First-principles data

Within r²SCAN and r²SCAN+rVV10, La3AlTe6 (Cmc21) is found to have a high-frequency dielectric constant ε_∞ of 7.95, an ε_ion of 5.65, a refraction index of 2.82, a birefringence of 0.076, a reflectance in the transparent region below the gap of 0.227 and an α_e of 59.7 Å³ per formula unit. Within r²SCAN, CuAu-ordered Ga2AsP (P-4m2) is found to have a root-mean-square displacement of Ga along one axis at 298 K of 0.087 angstrom, a root-mean-square displacement of As along one axis at 298 K of 0.081 angstrom and a root-mean-square displacement of P along one axis at 298 K of 0.081 angstrom. Within r²SCAN+rVV10 and r²SCAN, alpha-bismuth telluride is found to have an average electronic permittivity ε_el of 24.24. As measured, it has an electronic permittivity of 85 (single crystal, in the basal plane, infrared optics). GaCrWO6 (P42nm) (absolute temperature 300 K) was studied in r²SCAN+U, where its median phonon MFP for thermal transport equals 71 nm, its thermal-conductivity-weighted median phonon group velocity equals 3.7 km s⁻¹ and its median τ of heat-carrying phonons equals 19 ps. Ti3Ni4Bi2Sb2 (I-42m) (at 300 K) was studied in r²SCAN, where its median phonon MFP for thermal transport equals 110 nm, its thermal-conductivity-weighted median phonon group velocity equals 2.5 km s⁻¹ and its median τ of heat-carrying phonons equals 45 ps. Within r²SCAN, PbCu2O2 (C2/c) (remark: without LO-TO splitting) is found to have a highest phonon wavenumber at q = 0 (without LO–TO splitting) of 610 1/cm. magnesium carbonate (MgCO3) (P321) was studied in r²SCAN, where its wavenumber of the most intense infrared band equals 1427 1/cm, its integrated molar absorption coefficient of the strongest IR band equals 1840 km/mol, its total IR intensity equals 3611 km/mol and its max. polar LO freq. equals 1603 1/cm. lutetium carbodiimide (Lu2(CN2)3) (R32) was studied in r²SCAN, where its static ε_r equals 9. dimanganese arsenide (Mn2As) (P4/nmm) was studied in PBEsol, where its current-weighted average electron MFP ⟨ℓ⟩ at 300 K equals 2.2 nm and its current spin polarisation magnitude abs(P) equals 0.0 %. alpha-AgSO4 (C2/c) was studied in r²SCAN (remark: without LO-TO splitting), where its highest phonon wavenumber at q = 0 (without LO–TO splitting) equals 1139 1/cm. Experiment gives AgSO4 (beta, monoclinic CuSO4-related, P21/c) a highest zone-centre phonon of 1184 cm⁻¹ (powder, Raman spectroscopy). Li6Gd(BO3)3 (P21/c) (at 300 K) was studied in r²SCAN, where its a-axis phonon thermal conductivity κ_ph equals 1.6 W/m-K, its phonon thermal conductivity along b equals 2.1 W/m-K and its lattice thermal conductivity κ_l in the c direction equals 1.8 W/m-K. RbNa2AuO2 (Pnnm) was studied in r²SCAN, where its first-neighbor distance r(Au–O) equals 2.01 angstrom, its first-neighbor distance r(Na–O) equals 2.24 angstrom and its first-neighbor distance r(Rb–O) equals 2.99 angstrom. silver metaborate (AgBO2) (I-42d) was studied in r²SCAN, where its high-frequency dielectric constant ε_∞ equals 4.31, its ε_ion equals 7.50, its refraction index equals 2.08, its birefringence equals 0.002, its reflectance in the transparent region below the gap equals 0.122 and its α_e equals 4.62 Å³ per formula unit. Conduction electrons in calcium metatantalate (CaTa2O6) (C2/m) was studied in HSE06 with spin–orbit coupling, where its peak relaxation-time-normalized power factor at 300 K with S at least 100 μV K⁻¹ in absolute value equals 9.3 ×10¹⁰ W/(m K² s). Holes in Sb3SeS3 (P-1) was studied in r²SCAN with spin–orbit coupling (remark: The undoped crystal's own electrons and holes change the coefficient by 10 μV/K or more up to 10²¹ per cm³ at 300 K, up to 10²¹ at 600 K and up to 10²¹ at 900 K, and the second set's often at heavier doping and lower temperature too. Those values, of which some even have their sign reversed, hang on the overlap, and on giving electrons and holes the same relaxation time. r2SCAN can close a real gap. HSE06 gives these bands no gap), where its thermoelectric power (TEP) at 600 K with doping of 1e+18 per cubic centimetre equals -3 μV/K, its thermoelectric power (TEP) at 600 K with doping of 1e+19 per cubic centimetre equals -3 μV/K, its thermoelectric power (TEP) at 600 K with doping of 1e+20 per cubic centimetre equals -3 μV/K and its thermoelectric power (TEP) at 600 K with doping of 1e+21 per cubic centimetre equals -10 μV/K. δ-yttrium disilicate (Pnma) (absolute temperature 600 K) was studied in r²SCAN, where its phonon thermal conductivity in the a direction inside one 100 nm grain equals 2.2 W/m-K, its b-axis lattice thermal conductivity of a single 100 nm grain equals 2.8 W/m-K and its lattice thermal conductivity along the c axis within a single 100 nm grain equals 2.5 W/m-K.